Calculations on Ti2ZrGeO8 [Cm] with DFT-LDA (remark: doubtful) yield a m_e* of 0.98 m_0.
With revPBE, we obtain for high quartz (SiO2) (remark: doubtful) a direction-averaged hole mass m_h (harmonic mean) of 3.140 m_0.
With PET-OMat-S (machine-learned potential), we obtain for Ti2CN [P4/mmm] (uniaxial [100] strain of +2%, laterally clamped) an energy relative to the unstrained structure of 5.600 meV/atom and a uniaxial stress (tension positive) of 9.007 GPa.
Calculations on ScGaAl2N4 [Pm] with HSE yield a calculated direct gap E_g,dir of 4.503 eV.
Calculations on NbLi2SbO6 [R3] (R3 configuration, 54% heteroatomic pairs) with GGA-PBE (remark: doubtful: it includes the strain energy of another functional's geometry) yield an energy per atom referenced to the R3-ordered phase with 46% unlike pairs of 9.731 meV/atom.
With GGA-PBEsol, we obtain for TiSc2SrO6 [R32] (remark: doubtful) a direction-averaged hole mass m_h (harmonic mean) of 1.569 m_0.
Calculations on InAl2NP2 [P3m1] (on the lattice of GaAl2NP2) with GGA-PBE yield a lowest optical phonon frequency at Γ (imaginary shown as negative) of 32.95 cm⁻¹.
Calculations on In4BP4As [Imm2] with MACE-MPA-0 (machine-learned potential) yield a compression modulus of 73 GPa.
Calculations on YGa3 [Pm-3m] with DFT-LDA yield a V/N of 18.0 A^3/atom.
Calculations on GaMo3 [Cmmm] with GGA-PBE yield an electronic density of states near the Fermi level (within about 0.2 eV) of 0.589 states/eV per atom and an average band velocity magnitude at E_F of 5.271 10⁵ m/s.
Calculations on HgZn2S2Te [P3m1] with PET-OMAD-S (machine-learned potential) yield a formation energy of -0.43 eV/atom.
Calculations on FeBi2ScO6 [R3] (uniaxial [0001] strain of -0.75%) with GGA-PBE (remark: not the ground state) yield a largest local spin magnetic moment μ_spin of 4.137 Bohr magnetons.
Calculations on Mn3RhN [Pm-3m] with PET-OMat-S (machine-learned potential) yield a shear modulus (VRH average) of 49.09 GPa, a VRH-averaged elastic modulus E of 132.5 GPa, a single-crystal elastic constant C11 of 212.1 GPa, a single-crystal elastic constant C12 of 114.0 GPa, a single-crystal elastic constant C44 of 49.10 GPa and a Poisson's ratio ν_H in the Hill approximation of 0.349.
With GGA-PBE, we obtain for Ba2ZrTiO6 [P4/mmm] (-3% biaxial strain in the (110) plane) a unit cell dimension a of 5.796 Å, a c of 4.025 Å, a D_calc of 6.267 g/cm3, an average nearest-neighbor distance of 2.160 Å, a shortest bond length from Ba to its first coordination sphere of 2.835 Å and a maximum first-shell bond length around barium of 2.910 Å.
Calculations on Co [I4/mmm] with GGA-PBE yield a net spin moment of 1.69 μB per atom. Measurements on Co (phase not stated) find a saturation moment per atom of 1.72 μB (saturation moment).
Calculations on PbTaSe2 [P-6m2] (uniaxial [11-20] strain of -3%) with DFT-LDA yield a calculated band gap of 0.00 eV. In experiments on unstrained PbTaSe2 (P-6m2), the band gap is 0 eV (a metal, no gap).
Calculations on CoTiGe [P-62m] with AM05 yield an electronic density of states near the Fermi level (within about 0.2 eV) of 0.832 states/eV per atom and a largest local spin magnetic moment μ_spin of 0.000 Bohr magnetons.
With GGA-PBE, we obtain for Mn3Tm3C [P21/c] a formation energy of 0.03 eV/atom.
With GGA-PBE, we obtain for MnO [R-3m] a D_calc of 5.411 g/cm3, an average nearest-neighbor distance of 2.217 Å, a unit cell dimension a of 3.183 Å, a c of 7.443 Å and a mean distance d_avg of the 6 nearest atoms from the O site of 2.217 Å. Experiment gives MnO (R-3m) a = 4.45 Å (NaCl type, rhombohedrally distorted). Experiment gives MnO (Fm-3m) a density of 5.39 g/cm³ (single crystal, 298 K).
With DFT-LDA, we obtain for tetragonal Al3Zr a V/N of 16.5 A^3/atom. As measured, it has a volume of 17.34 Å³/atom (diffraction).
Calculations on W3Nb2C2N3 [Pm] (biaxial ε_∥ = +1%, (010) plane) with DFT-LDA (remark: doubtful) yield an energy relative to the unstrained structure of 5.147 meV/atom.
With MEAM (force field), we obtain for CuNi [Pmmn] a V/N of 11.4 A^3/atom.
With PET-OMat-S (machine-learned potential), we obtain for InAlN2 [P3m1] a V/N of 13.2 A^3/atom.
Calculations on NbVC2 [P-6m2] (biaxial ε_∥ = -2%, (0001) plane) with GGA-PBEsol yield an ε_⊥ (normal to the (0001) plane) of 2.076 %.